BaCa2ZnO4 (Cmmm)
functional: MACE-MPA-0 (machine-learned potential)
highest zone-centre vibration of the computed cell: 456.7 cm⁻¹

Be1 Cd2 O3 (Imm2), under biaxial strain of -2.4% in the (001) plane, other dimensions fixed
functional: GGA-PBEsol
remark: without LO-TO splitting
top optical phonon: 800 cm⁻¹

N4 Nb1 Ti1 Zr2 (Pmm2)
functional: vdW-DF2
density of states within about 0.2 eV of the Fermi level: 0.387 states/eV per atom

C4 Si2 Ti3 V3 (P3m1), using the Ti3Ta3C4Si2 cell parameters
functional: r²SCAN
resistivity at 300 K: 42.4 μΩ cm

H1 Na1 Se1 (P2_1/m)
functional: PET-OMAD-S (machine-learned potential)
lowest optical phonon at the zone centre (negative if imaginary): 41.26 cm⁻¹

Ag2 Bi2 K3 Rb1 (Pm)
functional: r²SCAN
lattice constant a: 6.719 Å
lattice constant b: 6.428 Å
lattice constant c: 7.023 Å
density: 4.714 g/cm³
mean distance to the nearest neighbour: 3.229 Å
β of the conventional cell: 103.8 °

ZnZr3 (Pmmn)
functional: SevenNet-l3i5 (machine-learned potential)
volume: 20.9 Å³ per atom

Heusler NbCo2Al (Fm-3m)
functional: RPA@PBEsol
remark: doubtful: it includes the strain energy of another functional's geometry
energy of formation: -0.38 eV per atom

Tl2SnPbTe3 (Cm)
functional: r²SCAN
mean electron mass: 0.17 electron masses

Mg1 Se2 Sn2 Te1 (P3m1)
functional: GGA-PBEsol
volume: 26.2 Å³ per atom

tungstenite (WS2) (P6_3/mmc), (0001) biaxial strain, ε = +1%
functional: GFN1-xTB (tight binding)
remark: doubtful: it relaxed to a cell whose proportions differ from the given one's by over 8%
energy relative to the unstrained cell: 2.490 meV/atom
mean in-plane stress, positive in tension: 2.298 GPa

IrCu3Al2 (Cmmm)
functional: LDA (VWN)
density of states within about 0.2 eV of the Fermi level: 0.443 states/eV per atom

As1 B2 P1 (P-4m2)
functional: r²SCAN
lattice constant a: 3.292 Å
lattice constant c: 4.662 Å
density: 4.191 g/cm³
mean distance to the nearest neighbour: 2.000 Å
shortest distance from B to its first shell of neighbours: 1.983 Å
longest distance from B to its first shell of neighbours: 2.052 Å

N (Immm)
functional: vdW-DF3-opt1
volume: 19.7 Å³ per atom

ordered In1.5Al0.5P (Ibam), using the Na3AlP2 cell parameters
functional: PET-OMAD-S (machine-learned potential)
remark: without LO-TO splitting
top optical phonon: 392 cm⁻¹

Cr1 Ti2 (Cmcm), (001) biaxial strain, ε = -1%
functional: optB86b-vdW
computed band gap: 0.00 eV

Cu4O3 (I41/amd)
functional: r²SCAN
net moment: 0.28 μB per atom

Ba3InO (Pm-3m)
functional: GGA-PBEsol
energy of formation: -1.28 eV per atom

Bi1 Cd1 Ga1 Te1 (R3m)
functional: GGA-PBEsol
elastic constant C33: 78.69 GPa
elastic constant C44: 15.57 GPa
Poisson's ratio (Hill average): 0.311
longitudinal speed of sound in a polycrystal: 3.143 km/s
transverse speed of sound in a polycrystal: 1.645 km/s
elastic Debye temperature: 170.9 K

RbKO2 (C2/c)
functional: LDA
mean electronic relative permittivity: 2.759
long-wavelength refractive index (mean over directions): 1.661

Ir3 Mo1 (Pm-3m)
functional: GGA-PBEsol
density of states within about 0.4 eV of the Fermi level: 0.797 states/eV per atom
shear modulus (Hill average): 235.2 GPa
Young's modulus (Hill average): 582.6 GPa
elastic constant C11: 619.6 GPa
elastic constant C12: 246.9 GPa
elastic constant C44: 274.9 GPa

Ir1 Mo1 V2 (Fm-3m)
functional: optB86b-vdW
energy of formation: -0.35 eV per atom

Ga7P2As4Sb (R3m), on the lattice of In7P2As4Sb
functional: r²SCAN
mean distance to the nearest neighbour: 2.608 Å
mean distance from the Ga site to its 4 nearest neighbours: 2.650 Å

Ba2InPO6 (Fm-3m), +1.5% biaxial strain in the (001) plane
functional: HSE06
remark: without LO-TO splitting
top optical phonon: 755 cm⁻¹

Cu1 Ga2 Li1 S3 Se1 (P1)
functional: HSE06
mean distance from S to its 4 nearest neighbours: 2.333 Å

O6 V2 Zn1 (Amm2), pressurized to 8 GPa
functional: GGA-PBEsol
volume: 13.4 Å³ per atom
measured: O6 V2 Zn1 (C2) at ambient pressure: volume 11.07 Å³/atom (diffraction)

NbRu2Mo3 (Amm2)
functional: PET-OMAD-S (machine-learned potential)
lowest optical phonon at the zone centre (negative if imaginary): 58.23 cm⁻¹

ordered Mg0.75Zn0.25O (P-6m2), pressurized to 3 GPa
functional: r²SCAN
mean lattice thermal conductivity at 300 K: 37.26 W/(m K)
lattice thermal conductivity across the c axis at 300 K: 33.50 W/(m K)
lattice thermal conductivity along the c axis at 300 K: 44.78 W/(m K)
mean lattice thermal conductivity at 300 K with a single isotope of each element: 38.98 W/(m K)

ordered Sn0.1Ge0.3Si0.6 (I-4m2)
functional: LDA (VWN)
remark: doubtful: the gap is so narrow that the bands may be inverted
mean electron mass: 0.27 electron masses

C2 Cd1 Sn1 Ti4 (P-6m2)
functional: GGA-PBEsol
volume: 14.5 Å³ per atom

As2 Ba1 Ti1 (P6_3/mmc)
functional: HSE06
volume: 24.4 Å³ per atom

Ba1 Ca1 Ga4 O8 (Imm2), pressurized to 15 GPa
functional: HSE06
computed smallest direct gap: 5.244 eV